Computed values

compound  space group  case  method  remark  result  experimental value
BaScAuSe3  P21/m, #11  -  r2SCAN  -  ΔEf -1.6 eV per atom  -
Cs2AuSb  Cmcm, #63  -  PBEsol+D3(BJ)  doubtful: it includes the strain energy of another functional's geometry  ΔEf -0.5 eV per atom  -
La2MnPd3P4  P-4m2  -  r2SCAN  not the ground state  stiffness matrix element C13 82.76 GPa; stiffness matrix element C33 172.6 GPa; stiffness matrix element C44 53.08 GPa; largest single-site spin moment (m_max) 3.986 Bohr magnetons; Poisson's ratio (Voigt–Reuss–Hill average) 0.317; longitudinal acoustic velocity (polycrystalline average) 5.003 km s⁻¹  -
Cu2CoI4  Fmm2, #42  -  HSE06  -  largest single-site spin moment (m_max) 2.561 Bohr magnetons; optical transition energy (median) 7.754 eV  -
C6H14O5  C2, #5  P = 3 GPa  r2SCAN+D3(BJ)  -  largest H–ligand distance in the first coordination shell 1.100 Å; relative volume variation -10.89 %  -
NaCaTlSn  F-43m, #216  -  EV93  doubtful: the gap is so narrow that the bands may be inverted  orientationally averaged effective hole mass (harmonic average) 0.111 m₀  -
BaCdAsF  P4/nmm, #129  uniaxial [001] strain of -1.5%  PBEsol  -  calculated direct band gap 0.819 eV  -
ZnTiN2  I-42d  -  r2SCAN  -  calculated electronic band gap 2.0 eV  -
Mn2AlGaGe2  Imma, #74  nonmagnetic calculation  HSE06  -  electronic density of states near the Fermi level (within about 0.4 eV) 0.213 states/eV per atom  -
ordered AlP0.8Sb0.2  R3m, #160  -  rMS-RPBEl  doubtful: it includes the strain energy of another functional's geometry  ΔEf -0.5 eV per atom  -
AlB3P3As  Cm, #8  -  LAK  doubtful: it includes the strain energy of another functional's geometry  ΔEf -0.2 eV per atom  -
Hf5Pt3  P-4m2, #115  -  PET-MAD-S 1.6 (machine-learned potential)  -  volume 19 Å3/atom  -
Na2Se  Pn-3m, #224  in the Ag2Se lattice  PBEsol  -  CBM effective mass 0.24 m₀  -
IF5  Cmc21, #36  -  G0W0+BSE  -  ground-state direct-exciton binding energy 2.923 eV; lowest bright exciton energy 6.130 eV; real part of the complex refractive index at 589 nm with excitonic effects 1.486  -
NaSbO3  Cmcm, #63  -  MACE-MPA-0+D3(BJ) (machine-learned potential)  -  volume 12 Å3/atom  NaSbO3 (R-3): volume 12.92 Å³/atom (diffraction)
C3IN  P21/m, #11  -  SCAN+rVV10  -  CBM effective mass 0.85 m₀  -
ordered Cd0.75Zn0.25S  R-3m, #166  -  GW (G0W0 from r2SCAN)  -  calculated electronic band gap 1.1 eV  -
Ta2MoOs  Fm-3m, #225  -  r2SCAN  -  compression modulus 280 GPa  -
HfP2O6F2  P-3m1, #164  -  HSE06+D3(BJ)  -  calculated direct band gap 6.710 eV  -
W2CrSe4Te2  P3m1, #156  P = 2 GPa  GW (G0W0 from r2SCAN)  -  calculated electronic band gap 0.8 eV  -
BeCdSnPbP4  I-4, #82  -  PBEsol  -  volume 23 Å3/atom  -
Cu2HgSnSe2S2  Fmm2, #42  +1.6% equibiaxial strain in (001)  r2SCAN  -  energy difference ΔE with respect to the unstrained lattice 2.216 meV per atom; average in-plane stress (tensile positive) 1.023 GPa  -
Au5Zn3  P4/mmm  +1.5% biaxial strain in the (001) plane  HSE06  -  calculated electronic band gap 0.0 eV  -
ordered Sr0.8Ba0.2O  I4/m, #87  -  r2SCAN  -  ΔEf -3.0 eV per atom  -
Ca2OsBiO6  R-3, #148  -1% equibiaxial strain in (0001)  optB88-vdW  -  calculated electronic band gap 0.0 eV  -
C6H4Br2O2Te  Pc, #7  -  PBEsol+D3  doubtful: it includes the strain energy of another functional's geometry  ΔEf -0.1 eV per atom  -
Ti2TaCu6  P6/mmm, #191  P = 4.5 GPa  EAM (force field)  -  volume 13 Å3/atom  -
Zn2GeO4  I-42d, #122  -  MACE-MPA-0 (machine-learned potential)  -  ΔEf -1.7 eV per atom  -
PdGeO3  C2/m, #12  -  rev-vdW-DF2  -  ΔEf -1.2 eV per atom  -
Ca2CdO3  C2/c, #15  -  mTASK  -  calculated electronic band gap 3.6 eV  -
Au2InBi  P4/mmm, #123  -  HSEsol  doubtful: the k-mesh, or the interpolation on it, may be too coarse  volume 24 Å3/atom  -
Ti3MoCo2Cu2  P4mm, #99  -  HSE06  -  stiffness matrix element C33 232.1 GPa; stiffness matrix element C44 112.3 GPa; Poisson's ratio (Voigt–Reuss–Hill average) 0.295; longitudinal acoustic velocity (polycrystalline average) 6.260 km s⁻¹; polycrystalline transverse sound velocity 3.376 km s⁻¹; Debye temperature ΘD from the average sound velocity 472.6 K  -